formula & space group & system & experiment & theory & remark & result \\
\hline
Y5ZrZn6 & Immm & - & - & DFT (r2SCAN) & - & computed energy band gap 0.0 eV \\
K$_2$CdGeTe$_4$ & #121 & - & - & DFT-PBEsol & - & average electron effective mass 0.28 m0 \\
pyrite-type silicon dioxide & - & - & SiO2 (amorphous, fused silica): band gap = 9.0 eV (298 K) & ωB97X & - & computed energy band gap 12.1 eV \\
Pb2HgSnS4 & R-3m & - & - & PET-OMAD-S (machine-learned potential) & doubtful: the cell is unstable against strain in DFT & C$_{11}$ 50.48 GPa; C$_{12}$ 82.65 GPa; C$_{13}$ 49.94 GPa; C$_{33}$ 77.20 GPa; C$_{44}$ -21.79 GPa \\
CrNi$_2$Te$_4$ & #12 & - & - & MACE-MPA-0 (machine-learned potential) & - & atomic volume 22 Å³/atom \\
CaO$_6$I$_2$ & #15 & - & - & DFT (r2SCAN) & doubtful & direction-averaged hole mass m$_h$ (harmonic mean) 1.833 m0 \\
Ti$_7$Bi & #139 & +1.5% equibiaxial strain in (110) & - & DFT-PBEsol & - & energy relative to the unstrained structure 5.593 meV/atom; half-trace of the in-plane stress tensor (compression negative) 3.463 GPa \\
YCuC & #131 & - & - & DFT-PBEsol & - & C$_{33}$ 195.4 GPa; C$_{44}$ 41.78 GPa; Poisson's ratio (Hill) 0.308; polycrystalline longitudinal elastic wave velocity v$_l$ 5.845 km s⁻¹; polycrystalline transverse sound velocity 3.080 km s⁻¹; θ$_D$ from the mean sound velocity 412.1 K \\
Tc$_3$Si$_2$Te$_6$ & #163 & - & - & PET-OMat-S (machine-learned potential) & without LO-TO splitting & top zone-centre optical mode 390 cm⁻¹ \\
CsCuF$_6$ & #148 & +0.5% equibiaxial strain in (10$\bar{1}$0) & - & DD-RSH-CAM & - & computed minimum direct band gap 6.187 eV \\
Nb$_8$Au & #139 & +1% equibiaxial strain in (001) & - & hybrid DFT (HSE06) & - & computed energy band gap 0.0 eV \\
C2Cl4N3P & Cmcm & at 0.5 GPa & - & TASK & doubtful & direction-averaged hole mass m$_h$ (harmonic mean) 2.148 m0 \\
SrCu2O2 & I41/amd & +0.75% uniaxial strain along [110] & - & DFT (r2SCAN) & - & atomic volume 15 Å³/atom \\
NdAlSi$_2$ & #164 & - & - & HISS & - & total magnetic moment per atom 0.8 Bohr magnetons per atom \\
In$_4$GaP$_2$As$_3$ & #8 & - & - & hybrid DFT (HSE06) & - & computed minimum direct band gap 0.759 eV \\
SrHg$_2$InBi & #12 & +2% equibiaxial strain in (010) & - & hybrid DFT (HSE06) & - & computed energy band gap 0.0 eV \\
ε-indium(III) sulfide & - & uniaxial ε_[0001] = +1.5%, ε$_⊥$ = 0 & - & hybrid DFT (HSE06) & - & average electron effective mass 0.10 m0 \\
beta-cristobalite-type germania & #122 & - & GeO2 (P42/mnm): volume = 9.22 Å³/atom (diffraction) & MACE-MPA-0 (machine-learned potential) & - & atomic volume 17 Å³/atom \\
SrCl2 & Pnnm & - & SrCl2 (Fm-3m): static permittivity = 9.19 (298 K) & DFT-PBEsol & - & low-frequency dielectric constant 7 \\
YCuGeS$_3$ & #11 & - & - & DFT-PBEsol & - & direction-averaged hole mass m$_h$ (harmonic mean) 1.028 m0; Voigt–Reuss–Hill shear modulus 23.25 GPa; VRH-averaged elastic modulus E 59.80 GPa; Poisson's ratio (Hill) 0.286; polycrystalline longitudinal elastic wave velocity v$_l$ 4.181 km s⁻¹ \\
Zr$_2$Ga$_3$ & #63 & - & Zr2Ga3 (Fdd2): volume = 17.85 Å³/atom (diffraction) & DFT (r2SCAN) & - & atomic volume 18 Å³/atom \\
Mn2Rh3Ge & P63/mmc & - & - & HSE12s & not the ground state & near-Fermi-level density of states (DOS, window half-width ≈ 0.4 eV) 0.462 states/eV per atom; spin polarization near E$_F$ 0.07 %; highest spin magnetic moment among all atomic sites 4.579 Bohr magnetons \\
Hg$_2$PbTe$_3$ & #36 & - & - & DFT (r2SCAN) & - & average electron effective mass 0.50 m0 \\
LiNbIrAl & #111 & - & - & SCAN & - & computed energy band gap 0.0 eV \\
Bi$_3$GaS$_3$Te$_3$ & #6 & +2.4% biaxial (001) strain at constant perpendicular cell length & - & GW (G0W0@r2SCAN) & - & threshold energy for strong absorption (10 per micrometer) 2.216 eV; reflectance at 589 nm 40.56 %; n at 589 nm 4.483; k (589 nm) 0.321; n at 193 nm 0.897; k (193 nm) 1.789 \\
InSe (indium monoselenide) & #186 & - & InSe (layered): smallest direct gap = 1.42 eV (optical) & RS-DDH & - & computed minimum direct band gap 1.163 eV \\
RuCo$_3$Al$_4$ & #123 & - & - & DFT-PBEsol & - & atomic volume 12 Å³/atom \\
NiGeSe$_2$ & #129 & - & - & hybrid DFT (HSE06) & - & computed energy band gap 0.0 eV \\
Ti2SnP & P63/mmc & - & - & SCAN & - & formation energy from the elements -0.9 eV atom⁻¹ \\
WCo3Si4 & R3 & - & - & hybrid DFT (HSE06) & - & atomic volume 12 Å³/atom \\
CaAu5Si2 & Immm & - & - & hybrid DFT (HSE06) & - & lowest zone-centre optic mode frequency (negative when imaginary) 25.03 cm⁻¹ \\
MgGeO$_3$ (magnesium metagermanate) & #99 & - & - & rev-vdW-DF2 & doubtful & direction-averaged hole mass m$_h$ (harmonic mean) 1.188 m0 \\